hybrid DFT (HSE06) run on Bi2 O9 Si3 in P63/m finished: calculated least direct gap = 5.27 eV, calculated band gap with spin-orbit coupling = 4.97 eV, density = 5.45 g/cm³, energy above competing phases = 6 meV/atom
the Boltzmann equation for a metal (on r2SCAN's electron-phonon coupling, with PBEsol's spin-orbit correction) run on N2 Sc3 Sn1 in P63/mmc finished: mean free path of electrons at 300 K in r2SCAN, with any correction for spin-orbit coupling = 15.6 nm, phonon-limited resistivity at 300 K = 15.01 μΩ cm, resistivity at 300 K of a square wire 8 nm wide in r2SCAN, with any correction for spin-orbit coupling = 24.3 μΩ cm, Drude lifetime of the electrons at 300 K in r2SCAN, with any correction for spin-orbit coupling = 24.8 fs, ratio of the highest to the lowest resistivity by direction in r2SCAN, with any correction for spin-orbit coupling = 6.83, phonon-limited resistivity at 300 K along the best direction in r2SCAN, with any correction for spin-orbit coupling = 10.74 μΩ cm
perturbation theory (r2SCAN) run on As1 La1 P4 in P21/m finished: electronic permittivity, as AMSET was given it = 11.3
hybrid DFT (HSE06) run on Ga2 O7 Sb2 Sr1 in R32 finished: electronic permittivity = 3.25, lowest optical vibration at Γ = 41 cm⁻¹, highest vibration at Γ, with the longitudinal shift = 916 cm⁻¹
DD-r2SCANH with spin-orbit coupling run on In1 S3 Sc1 in R3c finished: calculated band gap = 2.9 eV
PBEsol+DMFT at 600 K with no U on the anions, paramagnetic, at long wavelengths run on Fe1 Mo1 O7 V1 in P-1 finished: long-wave refractive index by DMFT = 2.226
r2SCAN+U run on Ni1 O10 Se2 V2 in P-1, gap: own, wavelength: 496, thickness: 200 finished: calculated height of the onset of absorption above the band gap = 0.19 eV, calculated Kane energy of the transition across the least direct gap = 0.03 eV, refractive index at 496 nm = 3.11, birefringence at 496 nm = 1.225
r2SCAN+rVV10 run on 2H-YCuO2 in P63/mmc finished: largest acousto-optic figure of merit for longitudinal sound = 1.97 10⁻¹⁵ s³/kg, largest Brillouin figure n⁷p²/ρv = 199 10⁻⁹ m² s/kg, change of the mean refractive index with pressure = 3.63 10⁻³ per GPa, largest stress-optic coefficient = 4.10 per TPa
Boltzmann equation in r2SCAN run on In2Si2O7 in C2/m finished: share of the lattice thermal conductivity that is tunnelling between modes at 300 K by the Boltzmann equation in r2SCAN = 2.75 %, ratio of the lattice thermal conductivity in r2SCAN at 300 K in the best direction to that in the worst = 1.33, lattice thermal conductivity in r2SCAN at 300 K in the worst direction = 8.17 W/(m K), mean width of the phonons, as a share of their frequency, in r2SCAN at 300 K = 1.6 %, mean lattice thermal conductivity at 300 K by the Boltzmann equation in r2SCAN = 9.36 W/(m K)
a calculation of effective masses (r2SCAN on HSE06's structure, without spin-orbit coupling) run on F6 Ge1 K2 in P-3m1 finished: distance from the electrons' edge to the other spin's = 0.00 eV, electrons' distance to the next band at their edge = 4.11 eV, holes' least distance to the next band, among the states near their edge = 0.00 eV, hole mass in the lightest direction = 13.64 mₑ, hole mass in the heaviest direction = 43.52 mₑ, distance from the holes' edge to the other spin's = 0.00 eV
DFT (r2SCAN) run on (10-11) NiAs-type MgTe surface finished: surface energy = 0.4 J/m²
DFT (r2SCAN) run on ordered BeTe0.75Se0.25 in I-42m, temperature: 300 finished: lattice thermal conductivity in its best direction at 300 K by the Boltzmann equation in r2SCAN = 40.05 W/(m K), mean lattice thermal conductivity with one isotope of each element at 300 K by the Boltzmann equation in r2SCAN = 57.75 W/(m K), share of the heat-carrying phonons' scattering that is by four-phonon collisions at 300 K by the Boltzmann equation in r2SCAN = 6.1 %, free path beyond which half of the heat is carried at 300 K by the Boltzmann equation in r2SCAN = 156.9 nm, lattice thermal conductivity along a at 300 K by the Boltzmann equation in r2SCAN = 40.05 W/(m K), lattice thermal conductivity along b at 300 K by the Boltzmann equation in r2SCAN = 40.05 W/(m K)
DFT (r2SCAN) run on pseudowollastonite-type SrGeO3 in C2/c finished: volume = 16 Å³ per atom; vs experiment: volume = 15.91 Å³/atom (293 K, diffraction)
r2SCAN+rVV10 run on (0001) WC-type HfS surface in P-6m2 finished: work function = 5.1 eV
r2SCAN with independent particles and HSE06's gap, at long wavelengths run on Sc2O3 in R-3c finished: long-wave birefringence by independent particles = 0.063, long-wave refractive index by independent particles = 1.99; vs experiment: Sc2O3 (Ia-3): refractive index = 1.88 (at 550 nm)
DFT (r2SCAN) run on O5 Y2 Zr1 in Pnma finished: density = 6.15 g/cm³, energy above competing phases = 30 meV/atom, cohesive energy = 7.34 eV/atom
r2SCAN+U run on double perovskite LiLa2NbO6, ISPIN = 1 finished: bulk modulus = 103 GPa
r2SCAN+rVV10 run on Rh1 Sc1 Te1 in F-43m finished: formation energy = -1.2 eV per atom
HSE06 with spin-orbit coupling, on the junction's k-mesh run on Mg2 S3 Zn1 in Cc finished: calculated band gap of the junction's crystal, with spin-orbit coupling = 4.07 eV
DFT (r2SCAN) run on (112) Pd3 Rh3 Zr2 surface in Pmmm finished: work function = 4.6 eV
DFT (r2SCAN) run on ordered Hf0.5Ti0.5W2 in F-43m finished: formation energy = -0.1 eV per atom
DFT (r2SCAN) run on YSc2Sb in Cmcm finished: largest atomic moment = 0.37 μB, magnetisation = 0.00 T, size of the spin polarisation at Fermi level = 0.00 %, lead of parallel spins over the best other order = -11 meV per magnetic atom
r2SCAN+rVV10 run on Tl4GeS4 in Cc, (13-2) surface finished: surface energy = 0.3 J/m²
DFT (r2SCAN) run on Ag2 S1 in Cmcm finished: bulk modulus = 35 GPa
DFT (r2SCAN) run on Al2 Ca4 O11 Si2 in C2 finished: shear modulus = 89 GPa, Young's modulus = 223 GPa
DFT (r2SCAN) run on (11-21) Al1 Pt1 Th1 surface in P-62m finished: surface energy = 1.4 J/m²
DFT-PBEsol run on Ti2Si in I4/mcm finished: volume = 15 Å³ per atom
HSE06+D3 run on Bi2 S3 in R-3m finished: formation energy = -0.4 eV per atom; vs experiment: Bi2 S3 (bismuthinite, Pnma): formation enthalpy = -143.1 kJ/mol
DFT (r2SCAN) run on BaSn2O5 in Pbam, (201) surface finished: surface energy = 0.9 J/m²
DFT (r2SCAN) run on LaRh2Si2 in I4/mmm finished: formation energy = -1.1 eV per atom
DFT (r2SCAN) run on Al1 Fe4 in I4/m finished: density = 6.91 g/cm³, energy above competing phases = 26 meV/atom, cohesive energy = 4.58 eV/atom, states at Fermi level = 0.54 per eV per atom
DFT (r2SCAN) run on pyrite-type PdN2 finished: density = 7.02 g/cm³, energy above competing phases = 433 meV/atom, cohesive energy = 4.14 eV/atom, states at Fermi level = 0.04 per eV per atom